Calculated properties

With PBE+D3(BJ), we obtain for InGaPSb in R3m (under uniaxial strain of +0.75% in the [0001] direction) a DOS near EF (about ±0.2 eV) of 0.153 states/eV per atom and an avg. Fermi velocity vF of 3.836 10⁵ m/s.

Calculations on TiTaAlC in P-3m1 with AM05 yield a DOS near EF (about ±0.2 eV) of 0.272 states/eV per atom.

With r²SCAN, we obtain for CdGeCO in P3m1 (cell parameters taken from SnGeCO) a DOS near EF (about ±0.2 eV) of 0.502 states/eV per atom and an avg. Fermi velocity vF of 3.819 10⁵ m/s.

With PBE, we obtain for Cu2MnSnO4 in I-42m (remark: doubtful) a DOS near EF (about ±0.2 eV) of 0.376 states/eV per atom and a degree of spin polarisation around EF of 63.58 %.

With r²SCAN, we obtain for CoNi2Cu2 in R3m a DOS near EF (about ±0.2 eV) of 0.803 states/eV per atom, a degree of spin polarisation around EF of -60.59 % and a highest spin magnetic moment among all atomic sites of 1.910 μB.

With PW91, we obtain for Fe6CoPt in P4/mmm (+1.6% biaxial strain in the (100) plane) a DOS near EF (about ±0.2 eV) of 0.639 states/eV per atom, a degree of spin polarisation around EF of -39.46 % and a highest spin magnetic moment among all atomic sites of 2.754 μB.

Calculations on Ca7La in P-6m2 with PBEsol yield a DOS near EF (about ±0.2 eV) of 1.501 states/eV per atom.

Calculations on LiAuSb in P4/nmm (-3% biaxial strain in the (100) plane) with BLYP yield a DOS near EF (about ±0.2 eV) of 0.594 states/eV per atom, a strain energy per atom of 6.580 meV per atom and an avg. in-plane stress (+ = tension) of -1.587 GPa.

With SCAN, we obtain for Mo2TaN3 in P-3m1 (at 1.5 GPa) a DOS near EF (about ±0.2 eV) of 0.484 states/eV per atom.

With r²SCAN, we obtain for ZrTiSi2 in Pmc2_1 (uniaxial strain ∥ [001]: +2%, transverse dimensions constant) a DOS near EF (about ±0.2 eV) of 0.287 states/eV per atom, a strain energy per atom of 4.393 meV per atom and a uniaxial stress (tension positive) of 4.388 GPa.

With PBEsol, we obtain for CuCd4As3 in P-6m2 (6 GPa) a DOS near EF (about ±0.2 eV) of 0.342 states/eV per atom.

With PBEsol, we obtain for V2HfSi in Fm-3m (uniaxial strain ∥ [001]: +3%, transverse dimensions constant) (remark: doubtful) a DOS near EF (about ±0.2 eV) of 1.026 states/eV per atom, an avg. Fermi velocity vF of 1.875 10⁵ m/s, a strain energy per atom of 7.148 meV per atom and a uniaxial stress (tension positive) of 5.209 GPa.

With optB86b-vdW, we obtain for InGa2AlSe6 in R3 (remark: doubtful) a DOS near EF (about ±0.2 eV) of 0.013 states/eV per atom.

Calculations on ZrCrNbN3 in Imm2 (16 GPa) with PBE yield a DOS near EF (about ±0.2 eV) of 0.435 states/eV per atom, a degree of spin polarisation around EF of 16.80 % and a highest spin magnetic moment among all atomic sites of 2.632 μB.

With PBE, we obtain for WMo2 in P-3m1 (under uniaxial strain of +3% in the [0001] direction) a DOS near EF (about ±0.2 eV) of 0.578 states/eV per atom, an avg. Fermi velocity vF of 7.212 10⁵ m/s and a uniaxial stress (tension positive) of 8.070 GPa.

With PBE+D3(BJ), we obtain for NbPt2Se6 in C2/m (cell parameters taken from NbPt2S6) a DOS near EF (about ±0.2 eV) of 0.454 states/eV per atom.

Calculations on TaAl in C2/m with PBE yield a DOS near EF (about ±0.2 eV) of 0.546 states/eV per atom.

With PW91, we obtain for YN in Fm-3m (cell parameters taken from InN) (remark: doubtful) a DOS near EF (about ±0.2 eV) of 0.021 states/eV per atom.

Calculations on Mo2Cr2CN3 in P3m1 (+1.5% isotropic strain within the (10-10) plane) with PBEsol (remark: doubtful) yield a DOS near EF (about ±0.2 eV) of 0.513 states/eV per atom.

With BLYP, we obtain for NiAl3 in Imm2 (cell parameters taken from TiAl3) a DOS near EF (about ±0.2 eV) of 0.537 states/eV per atom and an avg. Fermi velocity vF of 7.385 10⁵ m/s.

With optB88-vdW, we obtain for TiCrC in P3m1 a DOS near EF (about ±0.2 eV) of 0.895 states/eV per atom, an avg. Fermi velocity vF of 1.696 10⁵ m/s, a degree of spin polarisation around EF of -8.78 % and a highest spin magnetic moment among all atomic sites of 0.397 μB.

With optB86b-vdW, we obtain for fcc Cu a DOS near EF (about ±0.2 eV) of 0.296 states/eV per atom, an avg. Fermi velocity vF of 11.08 10⁵ m/s, a Voigt–Reuss–Hill shear modulus of 53.24 GPa, an isotropic Young's modulus in the Voigt–Reuss–Hill (VRH) scheme of 142.8 GPa, an elastic tensor component C11 of 186.8 GPa and an elastic tensor component C12 of 132.0 GPa. In the lab, Cu (Fm-3m) shows a shear modulus of 46 GPa (298 K, annealed), a Young's modulus of 125 GPa (fcc), a C11 of 168 GPa (fcc, single crystal) and a C12 of 121.4 GPa (single crystal, 300 K).

With PBEsol, we obtain for HfZr in P-6m2 (-3% isotropic strain within the (0001) plane) a DOS near EF (about ±0.2 eV) of 1.028 states/eV per atom, an avg. Fermi velocity vF of 3.169 10⁵ m/s, a strain energy per atom of 23.29 meV per atom and an avg. in-plane stress (+ = tension) of -5.618 GPa.

With r²SCAN, we obtain for RuNbO4 in I-4m2 a DOS near EF (about ±0.2 eV) of 0.315 states/eV per atom, a degree of spin polarisation around EF of -83.63 %, a highest spin magnetic moment among all atomic sites of 0.631 μB and a total energy with respect to the Cmmm structure of 92.21 meV per atom.

Calculations on NbMoCo6 in P-6m2 (under uniaxial strain of -2.25% in the [0001] direction) with PBEsol yield a DOS near EF (about ±0.2 eV) of 1.010 states/eV per atom, a degree of spin polarisation around EF of 4.35 % and a highest spin magnetic moment among all atomic sites of 0.087 μB.

With PBEsol, we obtain for Ge4Sn in C2/m (remark: doubtful) a DOS near EF (about ±0.2 eV) of 0.041 states/eV per atom.

With PBE, we obtain for Y2GaIn2As in Amm2 (1 GPa) a DOS near EF (about ±0.2 eV) of 0.357 states/eV per atom.

Calculations on Fe3ZnC in Pm-3m (-0.8% biaxial strain in the (001) plane) with PBEsol yield a DOS near EF (about ±0.2 eV) of 0.685 states/eV per atom, a degree of spin polarisation around EF of -69.23 %, a highest spin magnetic moment among all atomic sites of 1.468 μB, a strain energy per atom of 2.229 meV per atom and an avg. in-plane stress (+ = tension) of -4.402 GPa.

Calculations on IrTi in Pm-3m with r²SCAN yield a DOS near EF (about ±0.2 eV) of 1.683 states/eV per atom.

With PBEsol, we obtain for TiWO5 in Amm2 (-1.2% isotropic strain within the (001) plane) a DOS near EF (about ±0.2 eV) of 0.087 states/eV per atom, a strain energy per atom of 6.712 meV per atom and an avg. in-plane stress (+ = tension) of -6.620 GPa.

With PBE, we obtain for CaAl2Ge2 in P-3m1 (+1.6% uniaxial strain along [0001], other dimensions held) a DOS near EF (about ±0.2 eV) of 0.103 states/eV per atom, a strain energy per atom of 1.411 meV per atom and a uniaxial stress (tension positive) of 1.417 GPa.

Calculations on a 2D form of Ta2V2Se3STe4 with PBEsol yield a DOS near EF (about ±0.2 eV) of 0.518 states/eV per atom, a degree of spin polarisation around EF of -3.45 % and a highest spin magnetic moment among all atomic sites of 1.221 μB.